DFT results

NiCoB₂ [Amm2, orthorhombic] was studied in DFT-PBE, where its volume equals 7.9 Å3/atom.
SnGe7 [P3m1] was studied in GFN1-xTB (tight binding) (remark: without LO-TO splitting), where its highest phonon wavenumber at q = 0 (without LO–TO splitting) equals 242 cm-1. Measurements on Ge0.875Sn0.125 (alloy, diamond cubic, biaxially strained, Fd-3m) find a highest zone-centre phonon of 295 cm⁻¹ (film, 125 K, Raman spectroscopy).
Within PBEsol+D3(BJ), alpha-lithium nitride (uniaxially strained by -0.5% along [0001]) is found to have a calculated minimum direct band gap of 1.323 eV.
Within DFT-PBEsol, Nd2PdO4 [I4/mmm] is found to have a mean density of states in a window of roughly ±0.2 eV centred on EF of 1.673 states/eV per atom, a spin polarization around the Fermi energy of 96.42 % and a max. atomic spin moment ms of 2.740 μ_B.
Zr₂NCl [P6̄m2, hexagonal] was studied in RPBE, where its mean density of states in a window of roughly ±0.2 eV centred on EF equals 0.369 states/eV per atom and its ⟨vF⟩ equals 3.946 10⁵ m/s.
Within DFT-PBEsol, ZnCdO₂ [P3m1, trigonal] is found to have a volume of 13.8 Å3/atom.
Within PET-MAD-S 1.6 (machine-learned potential), SnGe [P6₃mc, hexagonal] is found to have a volume of 29.1 Å3/atom.
Pb4SSe2Te [C2/m] (+2% uniaxial strain along [010]) was studied in PET-MAD-S 1.6 (machine-learned potential), where its volume equals 30.3 Å3/atom.